First-principles data

## scandium rhodium hydride ScRhH6 in R-3m
DFT (PBEsol) results
single-crystal elastic constant C33: 149.9 GPa
single-crystal elastic constant C44: 32.11 GPa
ν (Hill average): 0.298
polycrystalline P-wave velocity: 5.786 km s⁻¹
transverse wave speed c_T in a polycrystalline solid: 3.102 km s⁻¹
θ_D from the mean sound velocity: 538.1 K

## Al2GeSe in I-42d
SevenNet-0 (machine-learned potential) results
bulk elastic modulus: 48 GPa

## SrAu2Al2 intermetallic in I4/mmm
optPBE-vdW results
volume: 22.1 Å^3/atom

## AgAuSn intermetallic in I4mm
hybrid DFT (HSE06) results
volume: 20.0 Å^3/atom

## gallium aluminum arsenide GaAlAs2 in C2/m
vdW-DF-C09 results
calculated min. direct gap: 0.449 eV

## HfAgGa intermetallic in P-6m2
DFT (r2SCAN) results
density of states within about 0.2 eV of the Fermi energy: 0.475 states/eV per atom
Fermi velocity averaged over the Fermi surface: 5.092 10⁵ m/s

## Si2CN4 in Aea2
GW (G₀W₀@r2SCAN) results
calculated band gap: 6.86 eV

## vanadium iridium silicide V2Ir3Si in P4/mmm
LAK results
volume: 13.7 Å^3/atom

## RaGa2H6 in R3m
HSE06+D3(BJ) results
calculated band gap: 3.22 eV

## hafnium tantalum silicide HfTa3Si2 in Fmm2
DFT (r2SCAN) results
density of states within about 0.2 eV of the Fermi energy: 0.533 states/eV per atom
polarization-averaged intraband plasma energy: 3.878 eV
directionally averaged resistivity–mean free path product: 14.76 10⁻¹⁶ Ω m²

## indium gallium nitride InGa4N5 in I-4m2
hybrid DFT (HSE06) results
heat of formation: -0.39 eV atom⁻¹

## HfSi3C4 in R3m
GFN1-xTB (tight binding) results
remark: doubtful
m_e*: 5.77 m0

## strontium calcium oxide Sr2CaO3 in P-3m1, -0.5% (0001) biaxial strain
GW (G₀W₀@HSE06) results
calculated band gap: 5.71 eV

## B2 PdCu
PET-OMat-S (machine-learned potential) results
heat of formation: -0.13 eV atom⁻¹
lab value: formation enthalpy = -25.3 kJ/mol

## CsCuClI in Cmcm
DFT (PBEsol) results
heat of formation: -1.14 eV atom⁻¹

## SrIn2Ag3 intermetallic in P6/mmm
TM results
density of states within about 0.2 eV of the Fermi energy: 0.452 states/eV per atom